Calculated properties

[rVV10] Mo₂TiS₃Se₃ [R3, rhombohedral], lattice parameters set to Zr₂TiS₃Se₃ values: lowest optical phonon at the zone centre (negative if imaginary) = -68.24 cm⁻¹
[r2SCAN+D4] Mg₃Zn₃SSe₂Te₃ [Pm, monoclinic]: mean electron effective mass = 0.18 electron masses
[B1WC] YWN₃ [Pm, monoclinic]: calculated smallest direct gap = 1.917 eV
[DFT (LDA)] Ga4NAs3 [Amm2]: density of states within about 0.2 eV of the Fermi level = 0.134 states/eV per atom
[DFT-PBEsol] MnWV4 [I-4m2]: density of states within about 0.4 eV of the Fermi level = 0.902 states/eV per atom, spin polarisation near the Fermi level = 38.42 %, highest zone-centre vibration of the computed cell = 449.8 cm⁻¹, largest spin moment on one atom = 2.484 μB, energy of mixing from WV2 and MnV2 in the Fd-3m structure = 53.94 meV/atom
[DFT-PBEsol] NbMoAs₂ [P3m1, trigonal]: bulk modulus = 186 GPa
[HISS] Ta₂NbWC₂ [P3m1, trigonal]: density of states within about 0.2 eV of the Fermi level = 0.237 states/eV per atom
[DFT-r2SCAN] ScGe [Cmcm, orthorhombic], sheared by +1.5% between the [001] and [100] axes: density of states within about 0.2 eV of the Fermi level = 0.470 states/eV per atom, mean Fermi velocity = 4.760 10⁵ m/s, energy relative to the unstrained cell = 1.387 meV/atom, shear stress = 1.560 GPa
[DFT-r2SCAN] NbPd₂Pt [P4/mmm, tetragonal]: lowest optical phonon at the zone centre (negative if imaginary) = 116.8 cm⁻¹
[MACE-MPA-0 (machine-learned potential)] KIrSe₂ [P-3m1, trigonal]: shear modulus (Hill average) = 27.26 GPa, Young's modulus (Hill average) = 69.93 GPa, elastic constant C11 = 118.1 GPa, elastic constant C12 = 42.30 GPa, elastic constant C13 = 26.22 GPa, elastic constant C33 = 74.56 GPa
[DFT-r2SCAN] Li₂CuPS₄ [I-4, tetragonal]: calculated band gap = 2.39 eV
[HSEsol] α-cristobalite SiO₂ [P4₁2₁2, tetragonal]: calculated smallest direct gap = 7.384 eV [experimental value: SiO2 (P42/mnm): optical gap = 8.75 eV (single crystal, 290 K, optical absorption threshold)]
[DFT-HSE06] SrMgAg2 [R-3m] (remark: without LO-TO splitting): highest zone-center phonon frequency = 235 cm⁻¹
[DFT-PBEsol] CdBi2Te2Se2 [C2] (remark: without LO-TO splitting): highest zone-center phonon frequency = 138 cm⁻¹
[PBEsol+DMFT] Tb₂Mn₃CoSi₄ [C222, orthorhombic]: largest lasting moment of a d shell in the paramagnet = 1.926 μB, largest instantaneous moment of a d shell = 2.566 μB
[r2SCANh] SrHN [I4mm, tetragonal]: calculated smallest direct gap = 3.027 eV
[DFT (LDA)] Ru4GeSi [P4/mmm]: volume = 14.6 Å³ per atom
[DFT-HSE06] ScNb2Si2 [P4/mbm]: volume = 16.3 Å³ per atom
[DFT-HSE06] thortveitite (Sc2Si2O7) [C2/m], at 6 GPa: calculated smallest direct gap = 6.759 eV
[QSGW] ordered Ge₀.₃₇₅Si₀.₆₂₅ [I-42m, tetragonal]: calculated band gap = 1.07 eV
[DFT-r2SCAN] SrLuCuSe₂S [Cmc2₁, orthorhombic]: hole mass (harmonic mean over directions) = 0.557 m_e, highest zone-centre vibration of the computed cell = 274.4 cm⁻¹, energy of mixing from SrLuCuSe3 and SrLuCuS3 in the Cmcm structure = 8.482 meV/atom
[GW (G0W0@r2SCAN)] In₂AlN₃ [I-4m2, tetragonal], (001)-plane biaxial strain: +0.75%: calculated smallest direct gap = 1.414 eV
[DFT-r2SCAN] SrLaAgIn [F-43m]: resistivity at 300 K = 49.2 μΩ cm
[DFT-r2SCAN] Li₂ZnIn₂Se₄S [Cm, monoclinic]: mean distance from In to its 4 nearest neighbours = 2.584 Å